DFT results

PET-OMAD-S (machine-learned potential) predicts that Sc2Pd2Sn (space group No. 127) (remark: without LO-TO splitting) has a maximum zone-center phonon frequency (no LO-TO splitting) of 242 cm⁻¹.
HSE06 predicts that Cu2AlBSe4 (space group No. 82) has a computed width of the largest electronic gap close to EF of 2.639 eV and a computed highest occupied to lowest unoccupied eigenvalue gap of 2.639 eV.
r2SCAN predicts that B19′ TiPd (010) (film thickness 9.0 Å) has a mean nearest-neighbour distance of 2.636 angstrom, a distance between the top and bottom atomic planes of the slab of 6.816 angstrom and a minimum interatomic distance of 2.601 angstrom.
revPBE0 predicts that a Si-for-Ga substitution in In5GaSe3S3 (space group No. 156) (1-in-4 replacement) has a computed highest occupied to lowest unoccupied eigenvalue gap of 0.000 eV.
r2SCAN+D3(BJ) predicts that a neutral Ti vacancy in TiVSi4 (space group C2/m) (36-atom cell) has a N(E) within ~0.4 eV of EF of 0.346 states/eV per atom.
LDA gives the (100) surface of Sc2MnRh3 (space group Cmmm) (8.7 Å film) a N(E) within ~0.2 eV of EF of 0.609 states/eV per atom, a spin polarization near the Fermi level of -12.52 % and a maximum site-projected spin moment of 4.025 Bohr magnetons.
PBEsol gives VPt4Pd2 (110) (space group No. 12) (film thickness 7.0 Å) a surface formation energy of 2.20 J m-2.
HSE06 gives the (10-10) surface of V3Mo2Cr4 (space group P-3m1) (7.2 Å film) a N(E) within ~0.2 eV of EF of 0.548 states/eV per atom.
PBEsol predicts that the (001) surface of TiTa (space group P4/nmm) (19.3 Å film) has a computed band gap Eg of 0.00 eV.
HSE12s predicts that a slab cut parallel to the (001) plane of LuVO4 (approximately 8 Å thick, indexed in the ordered unit cell, with Se on the outermost O sites) has a computed band gap Eg of 0.00 eV.
HSE06 gives an As-for-Te substitution (site 4 of 5) in Pb5Cd2Se2Te5 (space group No. 8) (1-in-15 replacement) (remark: doubtful: the cells may differ in a second way, such as a distortion that only some of them made, so their differences needn't come from the stated change) a computed width of the largest electronic gap close to EF of 0.774 eV.
PBEsol+DMFT gives MoV3Se8 (space group No. 6) a largest screened d-shell local moment in the paramagnetic phase of 0.596 Bohr magnetons and a largest equal-time local magnetic moment of any d shell of 1.882 Bohr magnetons.
HSE06 predicts that SrMg2Rh2 (space group No. 127) has a N(E) within ~0.4 eV of EF of 0.265 states/eV per atom.
HSE06 gives BaCdOPo (11-20) (space group No. 186) (film thickness 11.1 Å) a computed band gap Eg of 2.20 eV.
PBEsol predicts that Ti3Sn2N5 (100) (space group No. 12) (film thickness 10.0 Å) has a surface formation energy of -0.40 J m-2.
r2SCAN predicts that ZrTiAg (110) (space group No. 107) (film thickness 8.7 Å) has a mean nearest-neighbour distance of 2.783 angstrom, a distance between the top and bottom atomic planes of the slab of 6.678 angstrom and a minimum interatomic distance of 2.707 angstrom.
HSE06 gives SrCaNi4F12 (space group No. 12) a net spin moment of 0.44 μB/atom.
PBEsol gives a neutral missing Mg atom in Mg2Rh5NiB2 (space group No. 127) (calculated in a cell of 40 atoms) a N(E) within ~0.4 eV of EF of 0.729 states/eV per atom and a spin polarization near the Fermi level of -20.24 %.
r2SCAN+D3(BJ) gives In2Al9GeAs2Sb10 (space group No. 8) (dopants on mutually distant sites) a pairwise interaction energy ΔE_int (positive = repulsive) of 0.147 eV.
PBEsol predicts that V2FeNiSn2 (space group No. 122) has an electron effective mass m* of 1.34 m0.
rev-vdW-DF2 predicts that W5Ag3 (100) (space group No. 71) (film thickness 8.3 Å) has a N(E) within ~0.2 eV of EF of 0.828 states/eV per atom.
PBEsol predicts that Eu4Zn7CuGa8 (space group No. 121) (remark: not the ground state; doubtful) has a N(E) within ~0.4 eV of EF of 1.559 states/eV per atom.
r2SCAN predicts that Mo4C3 (space group No. 160) (remark: doubtful: the average over energy may be far from the value at the Fermi level itself, and can even change the other way) has a N(E) within ~0.4 eV of EF of 0.540 states/eV per atom.
HSE06 gives Rb2PdH2 (space group No. 139) a computed band gap Eg of 1.72 eV.
PBEsol predicts that a neutral B interstitial in BaNi4Au8 (space group I4/mmm) (26-atom cell, from the pure elements) (remark: doubtful: it relaxed to a cell whose proportions differ from the given one's by over 8%) has a formation energy of 0.91 eV.
PBEsol gives Hf3ZrW4Ag4 (space group I4mm) a N(E) within ~0.4 eV of EF of 0.489 states/eV per atom, a Hill-averaged shear modulus GH of 71.09 GPa, a modulus of elasticity (Hill average) of 187.9 GPa, an ω_max(Γ) of the simulation cell of 212.8 cm⁻¹, a VRH Poisson's ratio of 0.322 and a longitudinal sound velocity vl (polycrystalline) of 4.372 km/s.
PBEsol gives Ti3Cu4Si4 (space group No. 71) a V/N of 13.3 Å³ per atom.
r2SCAN predicts that a C-for-N substitution (site 3 of 6) in Zr2TiNb3N6 (space group No. 156) (1-in-24 replacement) has a lattice parameter a of 3.039 angstrom, a cell length c of 16.42 angstrom, an average of the 6 shortest interatomic distances from the doping site of 2.236 angstrom and an atomic volume change ΔΩ/Ω0 of 0.273 %.
In the lab, AuCu (P4/mmm) shows a volume of 14.39 Å³/atom (diffraction). PBEsol predicts that AuCu (space group No. 166) has a V/N of 14.5 Å³ per atom.
MS-B86bl predicts that Ta4TiNb4 (space group No. 69) (remark: doubtful: it includes the strain energy of another functional's geometry) has a Ta5Nb4–Ti5Nb4 mixing energy (Fmmm endmembers as reference) of 8.541 meV/atom.
PBEsol gives K2H2FeOF5 (space group No. 15) a maximum site-projected spin moment of 4.013 Bohr magnetons.
HSE06 gives Ti2TaAl9 (100) (space group No. 12) (film thickness 13.7 Å) (remark: doubtful: it includes the strain energy of another functional's geometry) a surface formation energy of 1.70 J m-2.